R8 germanium by GFN1-xTB (tight binding) -> atomic volume 22.4 Å^3/atom [expt.: Ge (Fd-3m): volume = 22.64 Å³/atom (298 K, diffraction)]
ScOs2 intermetallic in P63/mmc, No. 194 by DFT (r2SCAN) -> atomic volume 16.5 Å^3/atom
ordered Al0.75In0.25As in P-43m, No. 215 by DFT (r2SCAN) -> atomic volume 24.1 Å^3/atom
PbTiCSn in P3m1, No. 156 by DFT (PBEsol) -> atomic volume 21.0 Å^3/atom
rock-salt zirconium nitride by WC -> atomic volume 11.9 Å^3/atom [expt.: volume = 11.99 Å³/atom (diffraction)]
Al2NP in P4/mmm by DFT (PBEsol) -> atomic volume 12.4 Å^3/atom
hexagonal chromium disilicide, +1.2% uniaxial strain along [0001] by DFT (r2SCAN) -> atomic volume 11.7 Å^3/atom [expt.: unstrained CrSi2 (P6422): volume = 12.02 Å³/atom (diffraction)]
antifluorite Mg2Sn in Fm-3m by r2SCAN+rVV10 -> atomic volume 25.6 Å^3/atom [expt.: volume = 25.80 Å³/atom (diffraction)]
CdSiO3 in C2/c, at 2 GPa by DFT (PBE) -> atomic volume 12.6 Å^3/atom [expt.: CdSiO3 (P21/c) at ambient pressure: volume = 12.62 Å³/atom (293 K, diffraction)]
lanthanum chromium nickel oxide La2CrNiO6 in R-3, No. 148 by PBE+U -> atomic volume 12.1 Å^3/atom
scandium bismuth iron oxide ScBi2FeO6 in R3, No. 146 by PET-OMat-S (machine-learned potential) -> atomic volume 13.5 Å^3/atom
ordered Ge0.9Si0.1 in R3m, No. 160, -1% biaxial strain in the (0001) plane by SevenNet-0 (machine-learned potential) -> atomic volume 23.1 Å^3/atom
ordered W0.5Mo0.5 in Cmmm, No. 65, +0.8% biaxial strain in the (100) plane by CHGNet 0.3.0 (machine-learned potential) -> atomic volume 16.1 Å^3/atom
Zr6CN5 in C2/m, No. 12 by DFT (PBEsol) -> atomic volume 12.0 Å^3/atom
SbSI in Pnma, started as Pnma by PBE+D3(BJ) -> atomic volume 28.8 Å^3/atom [expt.: volume = 29.73 Å³/atom (diffraction)]
InAlPAs in P3m1 by MS2 -> atomic volume 24.1 Å^3/atom